We ran r²SCAN on polar Pca2₁ Hf<sub>0.5</sub>Zr<sub>0.5</sub>O<sub>2</sub> containing Ca on 6.25% of cation sites together with compensating O-site vacancies on 3.12% of O sites ((111) film at 0% biaxial strain, one quasi-random Hf15Zr15Ca2O62 cell) (remark: not checked against measurements) and found that its cell length a is 5.267 angstrom, its lattice parameter b is 5.059 angstrom and its lattice constant c is 5.122 angstrom.
Experiment gives SrCu2Ga (R-3m) a = 4.271, c = 15.925 Å (diffraction). We ran r²SCAN on the Sr-Cu-Ga compound SrCu<sub>2</sub>Ga (R-3m) and found that its cell length a is 4.2373 angstrom and its lattice parameter c is 15.9961 angstrom.
When layered hexagonal (held flat) ZnO (clamped to the wurtzite phase's (0001) plane at -2% biaxial strain) is calculated with GGA-PBEsol (remark: not checked against measurements), the cell length a is 3.165 angstrom and the lattice constant c is 5.078 angstrom.
When Sc-doped wurtzite GaN with Sc on 25% of cation sites ((0001) film at -2% biaxial strain, one quasi-random Ga36Sc12N48 cell) is calculated with LDA (remark: not checked against measurements), the cell length a is 3.174 angstrom and the lattice constant c is 5.241 angstrom.
When GaN (wurtzite), Zn content 25% and Ti content 25% of cation sites (stress-free, one quasi-random Ga24Zn12Ti12N48 cell) is calculated with r²SCAN (remark: not checked against measurements), the cell length a is 3.231 angstrom and the lattice constant c is 5.197 angstrom.
We ran r²SCAN on Pca2_1 ZrO<sub>2</sub>:(Al,Sc) with 3.12% Al and 3.12% Sc on the cation sublattice and 1.56% charge-compensating V_O on the O sublattice (stress-free, one quasi-random Zr30AlScO63 cell) (remark: not checked against measurements) and found that its cell length a is 5.272 angstrom, its lattice parameter b is 5.062 angstrom and its lattice constant c is 5.093 angstrom.
When Y-doped zinc-blende Zn<sub>0.67</sub>Mg<sub>0.33</sub>O (8.33% of cation sites) with 4.17% compensating cation vacancies (stress-free, one quasi-random Zn26Mg16Y4O48 cell) is calculated with LDA (remark: not checked against measurements), the cell length a is 4.527 angstrom.
When layered hexagonal (held flat) GaN with Zn on 16.7% of the cation sites and Ti on 16.7% of the cation sites (stress-free, one quasi-random Ga32Zn8Ti8N48 cell) is calculated with r²SCAN+rVV10 (remark: not checked against measurements), the cell length a is 3.345 angstrom and the lattice constant c is 4.608 angstrom.
Experimentally, Nb2SnC (P63/mmc) has a = 3.24, c = 13.8 Å (MAX phase). When Nb<sub>2</sub>SnC MAX phase is calculated with r²SCAN, the cell length a is 3.265 angstrom and the lattice parameter c is 13.784 angstrom.
When cubic rocksalt (B1) Al<sub>0.75</sub>Sc<sub>0.25</sub>N with 12.5% lutetium substitution on the cation sublattice (stress-free, one quasi-random Al30Sc12Lu6N48 cell) is calculated with r²SCAN+rVV10 (remark: not checked against measurements), the cell length a is 4.275 angstrom.
When zincblende Al<sub>0.67</sub>Sc<sub>0.33</sub>N containing substitutional Mg (4.17 at.%, cation basis) and O (4.17 at.%, anion basis) (stress-free, one quasi-random Al30Sc16Mg2N46O2 cell) is calculated with r²SCAN (remark: not checked against measurements), the cell length a is 4.547 angstrom.
Experimentally, Ti5Si3 (P63/mcm) has a = 7.465, c = 5.162 Å (Mn5Si3 type). When hexagonal Ti<sub>5</sub>Si<sub>3</sub> is calculated with GGA-PBEsol, the cell length a is 7.4025 angstrom and the lattice parameter c is 5.0698 angstrom.
We ran r²SCAN on polar orthorhombic (Pca21) HfO2 with Ba on 3.12% of the cation sites and compensating vacancies on 1.56% of the O sites ((001) film at +2% biaxial strain, one quasi-random Hf31BaO63 cell) (remark: not checked against measurements) and found that its cell length a is 5.375 angstrom, its lattice parameter b is 5.134 angstrom and its lattice constant c is 5.036 angstrom.
We ran LDA on a (111) superlattice composed of the perovskites SrTiO<sub>3</sub> and CaTiO<sub>3</sub> (1 and 3 cation planes in turn, stress-free, space group P21, pseudocubic axes a ≤ b ≤ c) (remark: not checked against measurements) and found that its a-axis length is 3.783 angstrom, its b is 3.795 angstrom, its lattice parameter c is 3.795 angstrom, its volume per formula unit is 54.47 Å^3, its average bond angle at the anions bridging octahedra is 156.4 ° and its max. cell-angle deviation from 90° is 0.7 °.
We ran r²SCAN on InTaS<sub>2</sub> (indium tantalum sulfide) (P6<sub>3</sub>/mmc) (remark: without dispersion, so weakly bound layers or chains may lie too far apart) and found that its cell length a is 3.332 angstrom and its lattice parameter c is 17.121 angstrom.
When PdSi (Pnma) is measured, a = 5.617, b = 3.391, c = 6.153 Å (diffraction, on the paper's own axes). When MnP-type PdSi (Pnma) is calculated with RPBE, the cell length a is 5.6773 angstrom, the b is 3.4586 angstrom and the lattice parameter c is 6.2463 angstrom.
When h-BN-like ZnO with 50% Cd substitution on the cation sublattice, layers constrained to be planar (stress-free, one quasi-random Zn24Cd24O48 cell) is calculated with r²SCAN (remark: not checked against measurements), the cell length a is 3.629 angstrom and the lattice constant c is 4.647 angstrom.
When AlN (wurtzite), Sr content 4.17% and Zr content 4.17% of cation sites (stress-free, one quasi-random Al44Sr2Zr2N48 cell) is calculated with r²SCAN (remark: not checked against measurements), the cell length a is 3.166 angstrom and the lattice constant c is 5.032 angstrom.
We ran r²SCAN on Li/Nb co-doped rocksalt GaN with 8.33% Li and 8.33% Nb on the cation sites (stress-free, one quasi-random Ga40Li4Nb4N48 cell) (remark: not checked against measurements) and found that its cell length a is 4.251 angstrom.
We ran LDA on Ga-doped wurtzite Zn<sub>0.67</sub>Mg<sub>0.33</sub>O with Ga on 12.5% of cation sites and charge-compensating vacancies on 6.25% of cation sites (stress-free, one quasi-random Zn23Mg16Ga6O48 cell) (remark: not checked against measurements) and found that its cell length a is 3.217 angstrom and its lattice constant c is 5.040 angstrom.
Experimentally, Ta2CS2 (P-3m1) has a = 3.265, c = 8.537 Å (experimental cell quoted from ICSD 23790). We ran r²SCAN on 1T-Ta<sub>2</sub>CS<sub>2</sub> (remark: without dispersion, so weakly bound layers or chains may lie too far apart) and found that its cell length a is 3.285 angstrom and its lattice parameter c is 8.877 angstrom.
We ran r²SCAN+rVV10 on (Mg, Zr) co-doped layered hexagonal GaN with 12.5% Mg and 12.5% Zr on the cation sites, layers held flat (stress-free, one quasi-random Ga36Mg6Zr6N48 cell) (remark: not checked against measurements) and found that its cell length a is 3.395 angstrom and its lattice constant c is 4.637 angstrom.
Measurements on Pd5InSe (P4/mmm) find a = 4.027, c = 6.983 Å (powder XRD). When Pd5InSe (P4/mmm) is calculated with r²SCAN, the cell length a is 4.049 angstrom and the lattice parameter c is 7.066 angstrom.
When Hf-doped wurtzite Al<sub>0.75</sub>Sc<sub>0.25</sub>N with Hf on 6.25% of cation sites and charge-compensating vacancies on 2.08% of cation sites ((0001) film at -2% biaxial strain, one quasi-random Al32Sc12Hf3N48 cell) is calculated with r²SCAN (remark: not checked against measurements), the cell length a is 3.211 angstrom and the lattice constant c is 5.051 angstrom.
When the La-Ir-In compound LaIrIn<sub>2</sub> (Cmcm) (axes a < c < b) is calculated with r²SCAN, the cell length a is 4.455 angstrom, the b is 10.294 angstrom and the lattice parameter c is 8.159 angstrom.
We ran r²SCAN on polar Pca2₁ Hf<sub>0.5</sub>Zr<sub>0.5</sub>O<sub>2</sub> containing Sc on 12.5% of cation sites together with compensating O-site vacancies on 3.12% of O sites ((001) film at +2% biaxial strain, one quasi-random Hf14Zr14Sc4O62 cell) (remark: not checked against measurements; the polar phase is strongly distorted) and found that its cell length a is 5.339 angstrom, its lattice parameter b is 5.155 angstrom and its lattice constant c is 5.044 angstrom.
When o-Hf<sub>0.5</sub>Zr<sub>0.5</sub>O<sub>2</sub> (Pca2₁, polar) ((111) film at -1% biaxial strain, one quasi-random Hf16Zr16O64 cell) is calculated with r²SCAN (remark: not checked against measurements), the cell length a is 5.240 angstrom, the lattice parameter b is 5.034 angstrom and the lattice constant c is 5.062 angstrom.
We ran GGA-PBEsol on perovskite SrSnO3 (stress-free, space group Pnma, pseudocubic axes a ≤ b ≤ c) and found that its a-axis length is 4.039 angstrom, its b is 4.047 angstrom, its lattice parameter c is 4.047 angstrom and its volume per formula unit is 66.15 Å^3.
When AlN (wurtzite), Zn content 16.7% and Si content 16.7% of cation sites ((0001) film at -3% biaxial strain, one quasi-random Al32Zn8Si8N48 cell) is calculated with r²SCAN+rVV10 (remark: not checked against measurements), the cell length a is 3.005 angstrom and the lattice constant c is 5.078 angstrom.
As measured, BaPdSi3 (I4mm) has a = 4.396 Å (X-ray powder diffraction). When BaPdSi3 (I4mm) is calculated with r²SCAN, the cell length a is 4.410 angstrom and the lattice parameter c is 10.257 angstrom.
When cubic rocksalt (B1) Al<sub>0.83</sub>Sc<sub>0.17</sub>N with 4.17% indium substitution on the cation sublattice (stress-free, one quasi-random Al38Sc8In2N48 cell) is calculated with LDA (remark: not checked against measurements), the cell length a is 4.128 angstrom.
We ran HSE on polar orthorhombic (Pca21) ZrO2 with Si on 3.12% of the cation sites (stress-free, one quasi-random Zr31SiO64 cell) (remark: not checked against measurements) and found that its cell length a is 5.287 angstrom, its lattice parameter b is 5.044 angstrom and its lattice constant c is 5.070 angstrom.